DFT results

| compound | space group | case | theory | remark | atomic volume [Å³ per atom] | experiment |
|---|---|---|---|---|---|---|
| triclinic C₇H₅Br₂NO₂ | P-1, triclinic | uniaxial [010] strain of +2% | r²SCAN+D3(BJ) | - | 12.2 | unstrained C7H5Br2NO2 (P-1): volume 12.35 Å³/atom (293 K, diffraction) |
| NbMnRuGa | F-43m | -3% biaxial strain in the (001) plane | PBEsol | - | 13.4 | - |
| cubic Cs₂RbIrO₆ | Fm-3m, cubic | - | rev-vdW-DF2 | - | 19.2 | - |
| monoclinic La₂Zr₂O₇ | C2/m, monoclinic | -1.5% (001) biaxial strain | SevenNet-l3i5 (machine-learned potential) | - | 18.5 | unstrained La2Zr2O7 (Fd-3m): volume 14.35 Å³/atom (diffraction) |
| SbAl6P7 | R3m | - | MACE-MPA-0 (machine-learned potential) | - | 21.8 | - |
| tetragonal La₂IrO₅ | I4/m, tetragonal | -1.6% (100) biaxial strain | MACE-MPA-0 (machine-learned potential) | - | 15.0 | - |
| Ni5GeSi | P4/mmm | -1% biaxial strain in the (110) plane | r2SCAN | - | 11.4 | - |
| monoclinic V₂MoSeTe₅ | Cm, monoclinic | - | rVV10 | - | 25.4 | - |
| rhombohedral LiFeSn₂O₆ | R3, rhombohedral | ferromagnetic alignment | SCAN+rVV10 | - | 10.9 | - |
| tetragonal ordered Cd₀.₄Zn₀.₆Se | I-4m2, tetragonal | +1.2% (001) biaxial strain | Stillinger-Weber (force field) | - | 24.9 | - |
| Al4W5 | I4/mmm | - | EAM (force field) | doubtful: it relaxed to a cell whose proportions differ from the given one's by over 8% | 16.7 | - |
| orthorhombic CaMg₃La₂Ir₄ | C222, orthorhombic | - | r2SCAN | - | 21.6 | - |
| zinc-blende InN | - | under an applied pressure of 5 GPa | HSE06 | - | 15.0 | InN (P63mc) at ambient pressure: volume 15.39 Å³/atom (diffraction) |
| In3Al2P3As2 | R3m | at 2 GPa | PBEsol | - | 23.7 | - |
| hexagonal NbW₄CrN₆ | P-6m2, hexagonal | alternating spin-up and spin-down (10-10) planes | r2SCAN | - | 10.3 | - |
| tetragonal Ca₄Zr₃O₁₀ | I4/mmm, tetragonal | - | PBEsol | - | 13.9 | - |
| ZnInPTe | R3m | - | r2SCAN | - | 27.1 | - |
| delafossite AgInO₂ | R-3m, rhombohedral | -2% (11-20) biaxial strain | PBEsol | - | 14.4 | unstrained AgInO2 (R-3m): volume 14.63 Å³/atom (diffraction) |
| monoclinic Au₇In₂Ga₂ | C2/m, monoclinic | - | PET-OMAD-S (machine-learned potential) | - | 19.3 | - |
| trigonal Sc₂CuInO₅ | P3m1, trigonal | - | LDA+U | - | 11.5 | - |
| rhombohedral Y₈Te₃ | R-3m, rhombohedral | under an applied pressure of 4 GPa | PET-MAD-S 1.6 (machine-learned potential) | - | 29.8 | - |
| tetragonal PtPd₃Ni₄ | I4/mmm, tetragonal | +1.5% (001) biaxial strain | EAM (force field) | - | 13.0 | - |
| ZrNbGaC | P-6m2 | - | PBEsol | - | 15.2 | - |
| Na2ZnSiS4 | I-4 | at 2 GPa | r2SCAN | - | 20.8 | - |
| monoclinic ZrVSi₂O₇ | C2, monoclinic | alternating spin-up and spin-down (010) planes | r2SCAN | - | 11.7 | - |
| tetragonal Pd₃Mg | I4/mmm, tetragonal | - | MACE-MPA-0 (machine-learned potential) | - | 15.8 | - |
| zinc-blende BeS | - | +2% (001) biaxial strain | r2SCAN | - | 14.8 | - |
| cubic PtFe₁₅ | Pm-3m, cubic | uniaxial [001] strain of +0.5% | PBEsol | - | 11.3 | - |
| tetragonal Cs₂RuCl₅Br | I4mm, tetragonal | uniaxial [100] strain of -0.75% | r2SCAN | - | 30.8 | - |
| ilmenite-type ZnSnO₃ | - | - | PBEsol | - | 11.5 | - |
| rhombohedral In₅N₂As₃ | R3m, rhombohedral | - | PBEsol | - | 22.6 | - |
| tetragonal La₂Ni₂In | P4/mbm, tetragonal | +1.2% (100) biaxial strain | MACE-MPA-0 (machine-learned potential) | - | 23.0 | - |